C10H4F2O2S (Pnma): calculated and measured properties

### Volume
| source | value | notes |
|---|---|---|
| rVV10 | 11.03 Å³/atom | calculated |
| HSE06+D3 | 11.39 Å³/atom | calculated |
| optPBE-vdW | 11.33 Å³/atom | calculated |
| PET-OMAD-S+D3(BJ) (machine-learned potential) | 10.78 Å³/atom | calculated |
| r²SCAN+D3(BJ) | 11.09 Å³/atom | calculated |
| r²SCAN+rVV10 | 10.89 Å³/atom | calculated |
| measured | 11.22 Å³/atom | 120 K, diffraction |